Formula; Symmetry; Case; Theory; Result; experimental value
SnC (tin carbide); R3m, No. 160; biaxial ε_∥ = +1.5%, (0001) plane; DFT-PBE; (0001) out-of-plane strain -0.493 %; -
NiO (nickel oxide); -; 2D sheet, isotropic in-plane strain of +2%; DFT-PBE; calculated E_g 0.00 eV; -
BiInS3; R3c, No. 161; -; DFT-PBEsol; "hole effective mass (harmonic mean over directions) 0.767 m₀; G_VRH 15.86 GPa; Hill Young's modulus E_H 43.73 GPa; elastic stiffness constant C11 91.49 GPa; elastic stiffness constant C12 63.42 GPa"; -
Pb2ZrTiO6 (PZT 50/50); I4mm, No. 107; -; DFT-PBE; mean atomic volume 14.0 Å³/atom; -
Sn3CdMgSe5; Cm; -; HSE06@PBE; calculated minimum vertical band gap 1.021 eV; -
Sc3In2AlN6; P3m1, No. 156; -; DFT-PBE; calculated E_g 0.67 eV; -
NaMnO2; P-1; -3.6% biaxial strain in the (001) plane; DFT-PBEsol; "highest spin magnetic moment among all atomic sites 2.985 μB; average in-plane stress (tensile positive) -9.747 GPa"; unstrained NaMnO2 (P-1): ordered moment = 2.92 μB (for Mn, neutron powder diffraction)
Ti2Ta2Co5Ni; P4mm, No. 99; -; PET-OMat-S (machine-learned potential); bulk modulus 179 GPa; -